Simulation summary

compound  space group  system  method  remark  result  measured
Sr4Sc2Ni2O9  Fmmm, No. 69  -  PBE+U  -  lattice constant a 8.114 Å; lattice constant b 8.349 Å; lattice constant c 15.37 Å  -
Hf2Ni  I4/mcm, No. 140  -  GGA-PBEsol  -  density of states within about 0.2 eV of the Fermi level 0.947 states/eV per atom  -
LuGaO3  P63/mmc, No. 194  under biaxial strain of -0.5% in the (0001) plane  HSE06@PBE  -  calculated smallest direct gap 4.755 eV  -
InAlO3  R3c  +4.5% biaxial strain in the (0001) plane  PBE+D3  -  mean electron mass 0.23 m_e  -
Re2Zn  I4/mmm  on the lattice of Re2Al  PET-OMAD-S (machine-learned potential)  without LO-TO splitting  top optical phonon 226 cm-1  -
PbTiO3  -  sheet  GGA-PBEsol  doubtful: the cell may not be fully relaxed  mean distance to the nearest neighbour 1.985 Å  -
PtSeTe  P3m1, No. 156  +1.2% [11-20] uniaxial strain  MACE-MPA-0 (machine-learned potential)  doubtful: it relaxed to a cell whose proportions differ from the given one's by over 8%  volume 23.9 Å³/atom  -
Sc3GaAlN5  Cm  -  GGA-PBEsol  -  density 4.846 g/cm³; mean distance to the nearest neighbour 2.125 Å; lattice constant a 10.12 Å; lattice constant b 3.076 Å; lattice constant c 7.551 Å; β of the conventional cell 118.4 °  -
AgCuO  Cmme, No. 67  -  GGA-PBE  doubtful: it includes the strain energy of another functional's geometry  energy of formation -0.23 eV/atom  -
niobium arsenide (NbAs)  I41md, No. 109  constrained to the NbP lattice  r²SCAN  -  elastic constant C44 100.4 GPa; Poisson's ratio (Hill average) 0.308; longitudinal speed of sound in a polycrystal 6.834 km/s; transverse speed of sound in a polycrystal 3.597 km/s; elastic Debye temperature 475.8 K  unstrained NbAs (Weyl semimetal phase, I41md): Debye temperature 450 K (single crystal, calorimetric, thermal relaxation calorimetry)
TiMo7  C2/m, No. 12  -  PET-OMAD-S (machine-learned potential)  -  volume 15.3 Å³/atom  -
K2BiSbF12  Cmmm, No. 65  -1.5% [100] uniaxial strain  PBE+D3(BJ)  -  volume 17.9 Å³/atom  -